{"compound": "RaLaCuSe3", "space_group": "Cmcm, #63", "method": "HSE06 hybrid DFT", "theoretical band gap [eV]": 2.07}
{"compound": "VCl3 (vanadium trichloride)", "space_group": "R-3, #148", "method": "HSE06 hybrid DFT", "theoretical band gap [eV]": 2.58, "experiment": "VCl3 (R-3): band gap = 2.08 eV (film, 1 layer, 4.3 K, scanning tunnelling spectroscopy)"}
{"compound": "KNi2TeO6", "space_group": "P21", "method": "DFT (PBE)", "theoretical band gap [eV]": 0.55}
{"compound": "K2GeTeO6", "space_group": "P-31c, #163", "method": "r²SCAN+rVV10", "theoretical band gap [eV]": 3.72}